Q: What does BEEF-vdW give for Ge₂MnSe₄ [C2/m, monoclinic] (all spins aligned parallel)?
A: The maximum local spin moment is 3.308 μ_B.

Q: What does r2SCAN+rVV10 give for alpha-bismuth iron oxide (+1.8% shear deformation between [0001] and [11-20])?
A: The maximum local spin moment is 3.872 μ_B, the strain-induced change in total energy is 0.503 meV per atom and the shear stress is 0.724 GPa.
Experimentally, unstrained BiFeO3 (R3c) has an ordered moment of 3.75 μB (for Fe).

Task: estimate the HSE result for CrNiSi [Pnma, orthorhombic] (all spins aligned parallel).
Answer: maximum local spin moment 3.073 μ_B

Task: estimate the r²SCAN result for C₁₀H₁₀FeN₄O₁₀ [P-1, triclinic] (P = 4.5 GPa) (remark: doubtful: the cells may be in different spin or electronic states, so their differences needn't come from the stated change).
Answer: maximum local spin moment 3.584 μ_B

Task: estimate the GGA-PBEsol result for NaFeH₃ [P6₃/mmc, hexagonal] (90-degree spiral spin configuration).
Answer: maximum local spin moment 0.066 μ_B

Task: estimate the HSE result for Sr₃LaRuZnO₈ [Amm2, orthorhombic] (under biaxial strain of +1.6% in the (100) plane).
Answer: maximum local spin moment 2.117 μ_B

Q: What does SOGGA give for Ba3Fe3Si2TaO14 [P321] (spins parallel) (remark: doubtful: the cell isn't fully relaxed)?
A: The maximum local spin moment is 3.912 μ_B.

Task: estimate the r²SCAN result for CrHfF₆ [I4/mmm, tetragonal] (opposite spins on successive (101) layers).
Answer: maximum local spin moment 3.759 μ_B and E − E(FM start) -0.82 meV per Cr atom

Q: What does HSE give for LuMnOTe2 [C2/m]?
A: The maximum local spin moment is 4.374 μ_B.

Task: estimate the r²SCAN result for VHfS4 [I-4] (spins alternating (001) planes).
Answer: maximum local spin moment 0.963 μ_B

Q: What does LDA+U give for MnC2N2S2 [C2/m] (spins up-up-down)?
A: The maximum local spin moment is 4.483 μ_B and the relative total energy (ferromagnetic start = 0) is -28.89 meV per Mn atom.
As measured, MnC2N2S2 (C2/m) has an ordered moment of 4.02 μB (for Mn, 1.5 K, neutron powder diffraction).

Q: What does r²SCAN give for Gd₃SbO₇ [Cmcm, orthorhombic]?
A: The maximum local spin moment is 6.748 μ_B.

Task: estimate the r2SCAN+rVV10 result for C₆H₁₈Cr₂N₁₂ [R-3, rhombohedral] (ε_[1-100] = -0.8%, uniaxial).
Answer: maximum local spin moment 2.696 μ_B, strain-induced change in total energy 0.043 meV per atom and uniaxial normal stress (compression negative) -0.146 GPa

Q: What does mTASK give for MnNiTe₂O₈ [P-3m1, trigonal] (at the lattice parameters of MnNiSe₂O₈)?
A: The maximum local spin moment is 4.690 μ_B.

Task: estimate the GGA-PBEsol result for CsRb₂MnO₄ [I-42m, tetragonal] (P = 1.5 GPa).
Answer: maximum local spin moment 1.388 μ_B

Q: What does r²SCAN give for BaVBr6 [R-3]?
A: The maximum local spin moment is 1.208 μ_B.

Task: estimate the r²SCAN result for CsMnVF₆ [P312, trigonal].
Answer: maximum local spin moment 4.602 μ_B

Q: What does HSE give for PuIn₃ [Pm-3m, cubic] (remark: doubtful: the result may have an error that comes from the set-up or the analysis)?
A: The maximum local spin moment is 5.257 μ_B.

Task: estimate the WC result for dinickel orthosilicate [Fd-3m, cubic] (ε_[111] = -1.5%, uniaxial).
Answer: maximum local spin moment 1.594 μ_B
When unstrained Ni2SiO4 (Pnma) is measured, the ordered moment is 2.03 μB (for Ni, 2 K, neutron powder diffraction).

Q: What does r2SCAN+D3(BJ) give for K₂CuC₂O₆ [Fdd2, orthorhombic] (P = 9 GPa)?
A: The maximum local spin moment is 0.665 μ_B.

Task: estimate the r2SCANh result for OsTlBr₆ [R-3m, rhombohedral].
Answer: maximum local spin moment 2.099 μ_B

Task: estimate the MS-B86bl result for MgLa2FeO6 [C2/m] (at 4 GPa).
Answer: maximum local spin moment 1.723 μ_B

Q: What does MVS give for NdOBiS₂ [P4/nmm, tetragonal]?
A: The maximum local spin moment is 2.886 μ_B.

Q: What does r²SCAN give for Ba₄NiNbO₈ [Cmmm, orthorhombic]?
A: The maximum local spin moment is 0.994 μ_B.

Task: estimate the r2SCAN+rVV10 result for SnReS₄ [C2/m, monoclinic] (P = 6 GPa) (remark: doubtful).
Answer: maximum local spin moment 0.000 μ_B

Q: What does HSE give for CdCo₃V₄O₁₂ [Im-3, cubic] (remark: doubtful: the run may have ended in a false, metastable or unconverged electronic or spin state)?
A: The maximum local spin moment is 1.006 μ_B.

Task: estimate the HISS result for CuZnS₂O₈ [C2/m, monoclinic] (under biaxial strain of +0.75% in the (001) plane).
Answer: maximum local spin moment 0.848 μ_B

Q: What does HSE give for BaSrFeSbO6 [F-43m]?
A: The maximum local spin moment is 4.227 μ_B.

Q: What does r2SCAN+SOC give for KNp2Te6 [Immm] (remark: doubtful: the k-mesh, or the interpolation on it, may be too coarse)?
A: The maximum local spin moment is 3.294 μ_B.

Q: What does HSE give for TiNbV₂N₄ [P4/mmm, tetragonal] (at the lattice parameters of ZrNbV₂N₄)?
A: The maximum local spin moment is 1.892 μ_B.

Task: estimate the HSE result for MnPtTe [R3m].
Answer: maximum local spin moment 4.394 μ_B

Q: What does HSE give for BaFe₄O₇ [P6₃/m, hexagonal] (ε_[1-100] = +0.75%, uniaxial) (remark: not the ground state)?
A: The maximum local spin moment is 4.210 μ_B, the strain-induced change in total energy is 0.349 meV per atom and the uniaxial normal stress (compression negative) is 1.089 GPa.